[PBE+D3(BJ)] ZrSnS4 in P-3m1: formation energy per atom = -1.10 eV atom⁻¹
[r2SCAN] Mn2FeCo in Pmmm: density of states within about 0.2 eV of the Fermi energy = 0.492 states/eV per atom, ⟨vF⟩ = 2.895 10⁵ m/s, spin polarization near EF = 62.51 %, largest single-site spin moment (m_max) = 2.832 Bohr magnetons
[PBEsol] ordered Ta₀.₅Nb₀.₅Ru₃ in P4/mmm, +0.75% axial strain in the [100] direction (remark: doubtful): E(ε) − E(0) = 0.451 meV atom⁻¹
[PBEsol] GaScO₃ in R3̄, under uniaxial strain of +1.5% in the [112̄0] direction, other dimensions fixed: mean distance to the closest neighbouring atom = 1.978 Å, min. Ga–1NN distance = 1.957 Å, longest Ga bond length in the first coordination shell = 2.106 Å
[PBE+D3(BJ)] In4Se3S in P3m1: mean atomic volume = 28.3 Å³ per atom
[PBEsol] PtCo₃Si₄ in Amm2, (010) in-plane biaxial strain of +1.5%: lattice constant a = 3.483 Å, unit-cell edge length b = 5.549 Å, unit-cell edge length c = 9.835 Å, volumetric mass density = 8.461 g/cm3, mean distance to the closest neighbouring atom = 2.349 Å, min. Co–1NN distance = 2.312 Å
[LDA] GeSi₅ in P2/m (remark: without LO-TO splitting): ω_max(Γ) = 513 cm⁻¹
[SevenNet-l3i5 (machine-learned potential)] Pb2ZrNbO6 in P4mm, -1.2% biaxial strain in the (001) plane: mean atomic volume = 14.6 Å³ per atom
[rigid-ion Morse (force field)] Co₂CrFe₃O₈ in R3̄m, (0001) in-plane biaxial strain of +1.5%: mean atomic volume = 10.6 Å³ per atom
[r2SCAN] antiperovskite La3InN in Pm-3m, -3% biaxial strain in the (001) plane, other dimensions held: mean distance to the closest neighbouring atom = 2.714 Å, min. In–1NN distance = 3.524 Å, longest In bond length in the first coordination shell = 3.579 Å
[PBEsol] ordered Mg₀.₅Zn₀.₅Br₂ in Cmmm: calculated Eg (direct) = 2.067 eV
[rev-vdW-DF2] ordered GeS₀.₂₅Se₀.₅Te₀.₂₅ in Pm (remark: doubtful: the k-points may have missed a band edge, or a crossing of bands): electron effective mass = 0.27 m_0
[PBEsol] Mn₂Fe₃ in Fmmm: longest Mn bond length in the first coordination shell = 2.425 Å
[LDA] CuNbO₃ in R3̄c, -1.2% axial strain in the [11̄00] direction: electron effective mass = 0.48 m_0
[PBEsol] In₃AlGa₂N₆ in P31m (remark: doubtful: it includes the strain energy of another functional's geometry): formation energy per atom = -0.34 eV atom⁻¹
[PBE+D3(BJ)] HfTiS4 in P-3m1, +2% biaxial strain in the (0001) plane: mean atomic volume = 20.6 Å³ per atom
[LDA] fluorite CdF₂, (111) in-plane biaxial strain of +2%: calculated Eg (direct) = 3.037 eV; vs observed: unstrained CdF2 (Fm-3m): smallest direct gap 8.4 eV
[HSE03] KLaHfTiO6 in F-43m, at 4 GPa: calculated Eg = 3.64 eV
[PBEsol] MgMnSb2 in P4/nmm: mean atomic volume = 21.6 Å³ per atom
[GW (G0W0@PBE)] wurtzite BN: calculated Eg (direct) = 10.24 eV; vs observed: BN (hexagonal (h-BN), P63/mmc): smallest direct gap 6.4 eV (film, 300 K, photocurrent spectroscopy)
[WC] YSc in P6̄m2, under uniaxial strain of +1.5% in the [0001] direction, other dimensions fixed: density of states within about 0.2 eV of the Fermi energy = 1.949 states/eV per atom, ⟨vF⟩ = 2.532 10⁵ m/s
[rev-vdW-DF2] ordered HfW₀.₅Mo₁.₅N₃ in P3m1, at p = 6 GPa: density of states within about 0.4 eV of the Fermi energy = 0.353 states/eV per atom
[SevenNet-l3i5 (machine-learned potential)] HfTa₃NbC₅ in I4mm, (100) in-plane biaxial strain of +0.75%: E(ε) − E(0) = 2.153 meV atom⁻¹, ⟨σ∥⟩ (tension positive) = 3.954 GPa
[PBE] RuIrNiSi₆ in P3m1: formation energy per atom = -0.38 eV atom⁻¹